Benchmark for SbBrO2F6 (P2/c)

Volume. Calculations give 14.53 Å³/atom with r2SCAN+rVV10 and 14.93 Å³/atom with r2SCAN+D4. Measurements give 15.33 Å³/atom (100 K, diffraction).